We ran DFT-PBEsol on AlGaO3 [R-3] (biaxial ε∥ = -3%, (0001) plane) and found that its reciprocal of the direction-averaged inverse hole effective mass is 1.496 mₑ and its half-trace of the in-plane stress tensor (compression negative) is -16.81 GPa.
We ran DFT-PBE on WNb2C3 [P-3m1] (biaxial ε∥ = +1%, (0001) plane) and found that its ε⊥ (normal to the (0001) plane) is -0.762 %.
We ran rev-vdW-DF2 on CaCuP [P63/mmc] (+1.5% [0001] uniaxial strain) and found that its D(E) averaged from about 0.2 eV below to about 0.2 eV above EF is 0.175 states/eV per atom.
We ran LDA (VWN) on WGeO4 [P4/mmm] and found that its D(E) averaged from about 0.2 eV below to about 0.2 eV above EF is 0.524 states/eV per atom.
We ran r²SCAN+D3(BJ) on CdAlS2Cl [P2/m] (at p = 4.5 GPa) and found that its electron effective mass is 0.33 mₑ.
We ran optB88-vdW on MoWS4 [P-6m2] and found that its lowest Γ-point phonon frequency excluding acoustic modes (imaginary reported as negative) is 28.60 cm⁻¹.
We ran DFT-PBE on Zn3SiO5 [P4/nmm] (biaxial ε∥ = +1%, (001) plane) and found that its strain energy Es is 1.144 meV/atom and its half-trace of the in-plane stress tensor (compression negative) is 1.853 GPa.
When unstrained BaCaGa4O8 (Imm2) is measured, the volume is 14.01 Å³/atom (293 K, diffraction). We ran PET-OMAD-S (machine-learned potential) on BaCaGa4O8 [Imm2] (biaxial ε∥ = +1%, (001) plane) and found that its average volume per atom is 14.0 Å³/atom.